Task: estimate the DFT (r2SCAN) result for AgAlTe2 (silver aluminium telluride) (I-42d, #122) (-1.6% biaxial strain in the (110) plane).
Answer: a-axis lattice constant 6.373 Å, lattice constant c 11.90 Å, density 5.361 g cm⁻³, nearest-neighbor distance averaged over all atoms 2.656 Å, d_min(Al–first shell) 2.616 Å and longest Al bond length in the first coordination shell 2.627 Å
Measurements on unstrained AgAlTe2 (chalcopyrite, I-42d) find a = 6.296, c = 11.83 Å.

Q: What does DFT (r2SCAN) give for zinc-blende cadmium(II) selenide (F-43m, #216) (-1.6% uniaxial strain along [111])?
A: The a-axis lattice constant is 6.126 Å, the density is 5.530 g cm⁻³, the nearest-neighbor distance averaged over all atoms is 2.648 Å, the d_min(Se–first shell) is 2.648 Å, the longest Se bond length in the first coordination shell is 2.655 Å and the avg. transverse strain εT is 0.500 %.
Experimentally, unstrained CdSe (cubic, F-43m) has a = 6.05 Å (300 K). Experimentally, unstrained CdSe (zinc blende, F-43m) has a density of 5.66 g/cm³.

Q: What does DFT (r2SCAN) give for GeSiO4 (Cc)?
A: The a-axis lattice constant is 5.067 Å, the lattice constant b is 8.712 Å, the lattice constant c is 8.401 Å, the density is 2.952 g cm⁻³, the nearest-neighbor distance averaged over all atoms is 1.634 Å and the lattice angle β of the conventional cell is 91.95 deg.

Task: estimate the hybrid DFT (HSE06) result for hexagonal magnesium boronitride (-1% biaxial strain in the (0001) plane).
Answer: a-axis lattice constant 3.495 Å, lattice constant c 16.10 Å, density 2.452 g cm⁻³, nearest-neighbor distance averaged over all atoms 1.733 Å, d_min(B–first shell) 1.336 Å and longest B bond length in the first coordination shell 1.336 Å
In experiments on Mg3BN3 (hexagonal, Mg3BN3(I), low-pressure phase, P63/mmc), the density is 2.39 g/cm³. In experiments on unstrained Mg3BN3 (P63/mmc), a = 3.545, c = 16.035 Å (diffraction).